Crystal, Space group, System, Method, Remark, ω_max(Γ) [cm^-1], experiment
Ta2O5, Cmmm, +0.75% biaxial strain in the (001) plane, PET-MAD-S 1.6 (machine-learned potential), without LO-TO splitting, 789, -
tungsten trioxide, "Cmcm, no. 63", +4.5% shear deformation between [001] and [100], MACE-MPA-0 (machine-learned potential), without LO-TO splitting, 868, -
iridium monosilicide, "Pm-3m, no. 221", -, SevenNet-0 (machine-learned potential), without LO-TO splitting, 36, -
HfAl₂BaO₆, "P4/mmm, no. 123", -, MACE-MPA-0+D3(BJ) (machine-learned potential), without LO-TO splitting, 859, -
Pb2TiSnO6, P4/mmm, -, MACE-MPA-0+D3(BJ) (machine-learned potential), without LO-TO splitting, 752, -
AlCuNiAg, "P4mm, no. 99", -, MACE-MPA-0 (machine-learned potential), without LO-TO splitting, 268, -
Ba2ZrTiO6, P4/mmm, -0.5% biaxial strain in the (100) plane, DFT-PBEsol, without LO-TO splitting, 711, -
Al₂AsSb, "R3m, no. 160", (10-10) in-plane biaxial strain of +0.8%, DFT-PBE, without LO-TO splitting, 340, -
In₂PAs, "R3m, no. 160", -, DFT-PBE, without LO-TO splitting, 288, -
InMg, "P4/mmm, no. 123", -, PET-OMat-S (machine-learned potential), doubtful: it relaxed to a cell whose proportions differ from the given one's by over 8%; without LO-TO splitting, 187, -
SrPbHf2O6, P4/mmm, -, MACE-MPA-0 (machine-learned potential), without LO-TO splitting, 769, -
wurtzite GaP, P63mc, -, GFN1-xTB (tight binding), without LO-TO splitting, 314, GaP (F-43m): highest zone-centre phonon 364.8 cm⁻¹ (far-infrared ellipsometry)
Zn₄RbAs₃, "P4/mmm, no. 123", (001) in-plane biaxial strain of -0.75%, DFT (r2SCAN), without LO-TO splitting, 236, -
lead zirconate, "P4mm, no. 99", (001) in-plane biaxial strain of -0.75%, PET-MAD-S 1.6 (machine-learned potential), without LO-TO splitting, 558, -
GaInSc₂O₆, "P-3m1, no. 164", uniaxial [0001] strain of -1.5%, DFT-PBE, without LO-TO splitting, 629, -
CuAuZn2Ge2, R3m, -, PET-OMat-S (machine-learned potential), without LO-TO splitting, 211, -